Computed values

## NiAs-type AlAs, Al-site Hf (Hf_Al), 1-in-18 replacement
OFR2 results
remark: doubtful
density of states within about 0.4 eV of the Fermi energy: 0.148 states/eV per atom

## orthorhombic WHfSi (Pnma), Hf-site K (K_Hf), 1-in-8 replacement
DFT-HSE06 results
density of states within about 0.4 eV of the Fermi energy: 0.234 states/eV per atom

## tetragonal Al5CuTa2 (P4/mmm)
HSE03 results
density of states within about 0.4 eV of the Fermi energy: 0.399 states/eV per atom

## YAuSi (P-62m), (10-10) surface, 12.0 Å film
DFT-HSE06 results
remark: doubtful: it includes the strain energy of another functional's geometry
surface energy per unit area: 1.60 J m-2

## orthorhombic PtMgSi (Pnma), Si-site Sb (Sb_Si), 1-in-16 replacement
DFT-r2SCAN results
length of lattice vector a: 6.580 Å
unit cell dimension b: 4.122 Å
lattice parameter c: 7.215 Å
mean distance between the dopant and its 4 nearest neighbours: 2.722 Å
change in cell volume per atom: 1.901 %

## monoclinic SnAgAu4 (C2/m)
SevenNet-0 (machine-learned potential) results
minimum optical phonon frequency ω_min at the Γ point (imaginary modes negative): 20.90 cm-1

## triclinic Pd4SeS3 (P-1)
DFT-HSE06 results
calculated band gap: 0.65 eV

## CoIr4, (0001) surface slab, ~11 Å thick ({111} of the parent cubic lattice), outermost Ir replaced by Rh
DFT-r2SCAN results
net magnetization: 0.43 μ_B/atom

## 1T-PtSe2 (P-3m1)
rev-vdW-DF2 results
density of states within about 0.2 eV of the Fermi energy: 0.278 states/eV per atom
mean carrier speed at the Fermi energy: 4.367 10⁵ m/s

## cubic GaCo6MgC2 (Fm-3m), neutral Mg vacancy (V_Mg), 40-atom supercell, referenced to the pure elements
DFT-r2SCAN results
E_f: 2.77 eV

## monoclinic MoHf2O6 (C2/m), Hf-site vanadium, 25% V-doped
DFT-PBEsol results
remark: doubtful: the moment doesn't fit the electron count, so bands are partly filled on this k-mesh
net magnetic moment of the simulation cell (spin only): 4.875 μ_B
maximum spin magnetic moment on a single atom: 1.397 μ_B

## rhombohedral CdPb3S2Se2 (R-3m), (11-20)-oriented surface, 4.2 Å slab
DFT-HSE06 results
surface energy per unit area: 0.14 J m-2

## 4Hb-TaSe2
HSE06+D3(BJ) results
density of states within about 0.4 eV of the Fermi energy: 0.429 states/eV per atom

## hexagonal RhCrAs (P-62m), (10-10)-oriented surface, 22.1 Å slab
AM05 results
remark: not the ground state
E_vac − E_F: 4.04 eV

## α-TeO2 (P41212), gold substitutional on tellurium, 1 in 8
DFT-r2SCAN results
length of lattice vector a: 4.841 Å
lattice parameter c: 7.590 Å
mean distance between the dopant and its 4 nearest neighbours: 2.015 Å
change in cell volume per atom: -1.602 %

## Ca2AuO2Cl (R-3m)
HISS results
mean atomic volume: 18.9 Å^3/atom

## LiAs (P21/c), (100) surface, 10.2 Å film
WC results
remark: doubtful: it includes the strain energy of another functional's geometry
surface energy per unit area: 0.29 J m-2

## face-centered cubic Ag, (311)-oriented surface, 7.3 Å slab
DFT-HSE06 results
calculated band gap: 0.00 eV
experiment: bulk Ag (Fm-3m): band gap = 0 eV (a metal, no gap)

## monoclinic GeSi5 (Cc), Si-site P (P_Si) (site 3 of 5), 1-in-60 replacement
DFT (LDA) results
remark: doubtful: it includes the strain energy of another functional's geometry
energy of substitution: 0.10 eV

## Zr2Hf3S4Se6, Hf-site Sb (Sb_Hf) (next to 6 Se) in a sheet, 1-in-6 replacement
DFT (LDA) results
remark: doubtful: it includes the strain energy of another functional's geometry
energy of substitution: 4.02 eV

## LuZnSn2 (P4/nmm)
r2SCAN+SOC results
density of states within about 0.2 eV of the Fermi energy: 0.370 states/eV per atom

## rhombohedral Ba4N2HBr (R-3m), (11-20)-oriented surface, 6.0 Å slab
DFT (LDA) results
remark: doubtful: it includes the strain energy of another functional's geometry
surface energy per unit area: 0.86 J m-2

## monoclinic Ca5As4P4 (C2/m), (010)-oriented surface, 18.1 Å slab
DFT (LDA) results
conduction band minimum below the vacuum level: 2.81 eV

## SnGeO4 (Pmmm), (100) surface, 7.6 Å film
DFT-HSE06 results
surface energy per unit area: 1.85 J m-2